According to DFT-HSE06, BaSrLaTaO6 in Cm (-3% uniaxial strain along [001]) has a theoretical smallest direct gap of 5.390 eV, a hole mass (harmonic mean over directions) of 4.016 m_e, an energy relative to the unstrained cell of 7.873 meV/atom and a uniaxial stress, positive in tension of -5.187 GPa.

According to DFT-PBEsol, Hg3Zn5S6Se2 in P3m1 has a volume of 22.2 Å³/atom.

According to BEEF-vdW, C16H22Br6F2N2Sn in P-1 has a volume of 13.7 Å³/atom. In experiments on C16H22Br6F2N2Sn (P-1), the volume is 12.91 Å³/atom (296 K, diffraction).

According to HSE12s, HfNbZn$_{6}$ in No. 123 has a volume of 15.9 Å³/atom.

At the DFT-r2SCAN level, Ta$_{2}$CrFe in No. 131 shows a theoretical band gap of 0.00 eV.

According to DFT-PBEsol, CdPb4S5 in I4/mmm (on the lattice of CdPb4Se5) has a mean electron effective mass of 0.27 m_e.

At the DFT (LDA) level, PdTa2O6 in P42/mnm (remark: doubtful: a missing or small moment may come from starting with too little spin, or none) shows a theoretical band gap of 0.00 eV.

According to DFT-r2SCAN, TiWAl$_{10}$ in No. 149 ((0001) plane strained biaxially by +0.5%) has a density of states within about 0.4 eV of the Fermi level of 0.378 states/eV per atom and a spin polarisation near the Fermi level of -21.58 %.

At the DFT-PBEsol level, KNp$_{2}$S$_{6}$ in No. 71 shows a volume of 22.7 Å³/atom.

At the DFT-HSE06 level, triclinic CaGe$_{2}$O$_{5}$ ((001) plane strained biaxially by -0.75%) shows a lattice constant a of 5.415 Å, a lattice constant b of 5.479 Å, a lattice constant c of 6.910 Å, a density of 4.867 g/cm³, a mean distance to the nearest neighbour of 1.831 Å and a shortest distance from O to its first shell of neighbours of 1.742 Å. When CaGe2O5 (P-1) is measured, c = 6.862 Å (powder X-ray diffraction, on the paper's own axes). When unstrained CaGe2O5 (phase not stated) is measured, the density is 4.86 g/cm³.

According to PET-OMat-S (machine-learned potential), MgIrSn$_{2}$ in No. 63 has a bulk modulus of 92 GPa.

According to OFR2, HfNbO6Pb2 in Fm-3m (remark: doubtful: it includes the strain energy of another functional's geometry) has an energy relative to the P4/mmm structure of 5.94 meV/atom.

According to TPSS, Ga5AlSb4As2 in Cm (remark: doubtful: the gap is so narrow that the bands may be crossed or inverted) has a theoretical band gap of 0.13 eV.

At the SevenNet-0+D3(BJ) (machine-learned potential) level, defect chalcopyrite HgIn$_{2}$Te$_{4}$ in No. 82 shows a volume of 34.6 Å³/atom. In the lab, it shows a volume of 33.81 Å³/atom (diffraction).

According to DFT-HSE06, RhPt$_{8}$ in No. 139 (+1.5% [001] uniaxial strain) has a density of states within about 0.2 eV of the Fermi level of 1.427 states/eV per atom, an energy relative to the unstrained cell of 0.825 meV/atom and a uniaxial stress, positive in tension of 1.451 GPa.

According to DFT-PBEsol, mercuric telluride in No. 216 ((110) plane strained biaxially by -3%) has an energy relative to the unstrained cell of 13.06 meV/atom and a mean in-plane stress, positive in tension of -2.035 GPa.